First-principles data

In experiments on S (rhombic α, Fddd), the density is 2.07 g/cm³ (293 K). With HSE06+D3, we obtain for elemental sulfur [P3_221, No. 154] a lattice constant a of 8.021 Å, a lattice constant c of 4.322 Å, a density of 1.990 g/cm³, a mean distance to the nearest neighbour of 2.041 Å, a shortest distance from S to its first shell of neighbours of 2.039 Å and a longest distance from S to its first shell of neighbours of 2.045 Å.

Calculations on ZrTiAs2 [P6_3mc, No. 186] with r²SCAN yield a lattice constant a of 3.741 Å, a lattice constant c of 12.46 Å, a density of 6.354 g/cm³ and a mean distance to the nearest neighbour of 2.607 Å.

Calculations on Cs3Br2Cl [Cmcm, No. 63] with r²SCAN yield a lattice constant a of 14.93 Å, a lattice constant b of 8.586 Å, a lattice constant c of 8.750 Å, a density of 3.517 g/cm³ and a mean distance to the nearest neighbour of 3.573 Å.

As measured, unstrained GeO2 (tetragonal, P42/mnm) has a = 4.396, c = 2.863 Å. As measured, unstrained GeO2 (α, tetragonal, P42/mnm) has a density of 6.239 g/cm³ (293 K). With r²SCAN, we obtain for argutite (germanium(IV) oxide) (under biaxial strain of +2% in the (110) plane) a lattice constant a of 4.444 Å, a lattice constant c of 2.936 Å, a density of 5.995 g/cm³, a mean distance to the nearest neighbour of 1.903 Å, a shortest distance from Ge to its first shell of neighbours of 1.896 Å and a longest distance from Ge to its first shell of neighbours of 1.953 Å.

Calculations on CsRb2AgF4 [Imm2, No. 44] with r²SCAN yield a lattice constant a of 3.812 Å, a lattice constant b of 6.752 Å, a lattice constant c of 13.60 Å, a density of 4.629 g/cm³ and a mean distance to the nearest neighbour of 2.524 Å.

With r²SCAN, we obtain for PbGe2Te3 [Cm, No. 8] (under biaxial strain of +1% in the (001) plane) a lattice constant a of 7.449 Å, a lattice constant b of 13.13 Å, a lattice constant c of 4.529 Å, a density of 6.449 g/cm³, a mean distance to the nearest neighbour of 2.850 Å and a shortest distance from Te to its first shell of neighbours of 2.785 Å.

When HfO2 (P21/c) is measured, a = 5.116, b = 5.172, c = 5.295 Å (on the paper's own axes). When unstrained HfO2 (monoclinic, baddeleyite type, P21/c) is measured, the density is 10.108 g/cm³ (298 K, X-ray density). Calculations on monoclinic hafnium(IV) oxide [P2_1/c, No. 14] (under biaxial strain of +2% in the (010) plane) with r²SCAN yield a lattice constant a of 5.195 Å, a lattice constant b of 5.070 Å, a lattice constant c of 5.375 Å, a density of 10.01 g/cm³, a mean distance to the nearest neighbour of 2.064 Å and a shortest distance from Hf to its first shell of neighbours of 2.029 Å.

In the lab, unstrained BeO (beta, tetragonal, P42/mnm) shows a density of 2.69 g/cm³. In the lab, unstrained BeO (β, P42/mnm) shows a = 4.75, c = 2.74 Å. Calculations on BeO [P42/mnm] (-1% biaxial strain in the (110) plane) with r²SCAN yield a lattice constant a of 4.601 Å, a lattice constant c of 2.659 Å, a density of 2.952 g/cm³, a mean distance to the nearest neighbour of 1.604 Å, a shortest distance from O to its first shell of neighbours of 1.600 Å and a longest distance from O to its first shell of neighbours of 1.668 Å.

With PBEsol, we obtain for ScInN2 [R-3m, No. 166] a lattice constant a of 3.246 Å, a lattice constant c of 15.54 Å, a density of 6.597 g/cm³, a mean distance to the nearest neighbour of 2.260 Å, a shortest distance from N to its first shell of neighbours of 2.241 Å and a longest distance from N to its first shell of neighbours of 2.317 Å.

With r²SCAN, we obtain for Pt2B [Pnnm, No. 58] a lattice constant a of 4.256 Å, a lattice constant b of 5.629 Å, a lattice constant c of 3.278 Å, a density of 16.96 g/cm³, a mean distance to the nearest neighbour of 2.155 Å and a shortest distance from Pt to another atom of 2.155 Å.

With r²SCAN, we obtain for MgLaLuSiO6 [R3, No. 146] a lattice constant a of 5.359 Å, a lattice constant c of 12.89 Å, a density of 7.184 g/cm³ and a mean distance to the nearest neighbour of 1.924 Å.

With r²SCAN+rVV10, we obtain for Hf2ZrSe4Te2 [P3m1, No. 156] (2 GPa) a lattice constant a of 3.782 Å, a lattice constant c of 18.66 Å, a density of 7.325 g/cm³, a mean distance to the nearest neighbour of 2.707 Å, a shortest distance from Te to its first shell of neighbours of 2.864 Å and a longest distance from Te to its first shell of neighbours of 2.886 Å.

With r²SCAN, we obtain for ZnIn2TiO6 [R3] (-3% uniaxial strain along [0001]) a lattice constant a of 5.343 Å, a lattice constant c of 13.77 Å, a density of 6.419 g/cm³, a mean distance to the nearest neighbour of 1.973 Å, a shortest distance from Zn to its first shell of neighbours of 1.986 Å and a longest distance from Zn to its first shell of neighbours of 1.986 Å.

Calculations on MgZnO2 [Cmmm] (-0.75% biaxial strain in the (001) plane) with r²SCAN yield a lattice constant a of 7.708 Å, a lattice constant b of 7.722 Å, a lattice constant c of 3.294 Å, a density of 4.123 g/cm³, a mean distance to the nearest neighbour of 1.943 Å and a shortest distance from O to its first shell of neighbours of 1.934 Å.

Calculations on SrCaMgPAs [Cmc21] with r²SCAN yield a lattice constant a of 4.313 Å, a lattice constant b of 16.66 Å, a lattice constant c of 7.229 Å, a density of 3.298 g/cm³, a mean distance to the nearest neighbour of 2.758 Å and a mean distance from Ca to its 9 nearest neighbours of 3.158 Å.

With r²SCAN, we obtain for gallium sesquiselenide [I4_1md, No. 109] (under biaxial strain of +1.2% in the (001) plane) a lattice constant a of 7.207 Å, a lattice constant c of 11.04 Å, a density of 4.358 g/cm³, a mean distance to the nearest neighbour of 2.389 Å, a shortest distance from Se to its first shell of neighbours of 2.368 Å and a longest distance from Se to its first shell of neighbours of 2.481 Å.

Calculations on InAlSb2 [P-4m2] (-1% biaxial strain in the (001) plane) with r²SCAN yield a lattice constant a of 4.454 Å, a lattice constant c of 6.432 Å, a density of 5.015 g/cm³, a mean distance to the nearest neighbour of 2.717 Å, a shortest distance from Al to its first shell of neighbours of 2.686 Å and a longest distance from Al to its first shell of neighbours of 2.686 Å.

With r²SCAN, we obtain for CuAl2Se3I [Cm, No. 8] (4 GPa) a lattice constant a of 12.81 Å, a lattice constant b of 3.820 Å, a lattice constant c of 6.812 Å, a density of 4.862 g/cm³, a mean distance to the nearest neighbour of 2.385 Å and a shortest distance from Al to its first shell of neighbours of 2.356 Å.

With rVV10, we obtain for divanadium pentoxide [P-1, No. 2] (+1% [100] uniaxial strain) (remark: doubtful) a lattice constant a of 4.325 Å and a shortest distance from O to its first shell of neighbours of 1.599 Å.

Calculations on SrLa2S2F4 [I4/mmm, No. 139] (under biaxial strain of -1% in the (001) plane) with HSE06 yield a lattice constant a of 4.014 Å, a lattice constant c of 19.97 Å, a density of 5.220 g/cm³, a mean distance to the nearest neighbour of 2.607 Å, a shortest distance from S to its first shell of neighbours of 2.937 Å and a longest distance from S to its first shell of neighbours of 3.197 Å.

With HSE06, we obtain for Mg5ZnTe6 [P-31m, No. 162] a lattice constant a of 7.246 Å, a lattice constant c of 6.789 Å, a density of 5.123 g/cm³, a mean distance to the nearest neighbour of 2.936 Å, a shortest distance from Zn to its first shell of neighbours of 2.920 Å and a longest distance from Zn to its first shell of neighbours of 2.920 Å.

With r²SCAN, we obtain for GaB2NAs2 [P3m1, No. 156] a lattice constant a of 3.330 Å, a lattice constant c of 8.206 Å, a density of 5.379 g/cm³ and a mean distance to the nearest neighbour of 1.887 Å.

Calculations on MgZn2O3 [I4/mmm, No. 139] (3 GPa) with r²SCAN yield a lattice constant a of 2.992 Å, a lattice constant c of 12.68 Å, a density of 5.940 g/cm³, a mean distance to the nearest neighbour of 2.105 Å, a shortest distance from O to its first shell of neighbours of 2.093 Å and a longest distance from O to its first shell of neighbours of 2.128 Å.

Calculations on Zn2STe [P3m1, No. 156] (-1.5% [0001] uniaxial strain) with r²SCAN yield a lattice constant a of 4.082 Å, a lattice constant c of 6.586 Å, a density of 5.075 g/cm³, a mean distance to the nearest neighbour of 2.409 Å, a shortest distance from S to its first shell of neighbours of 2.315 Å and a longest distance from S to its first shell of neighbours of 2.438 Å.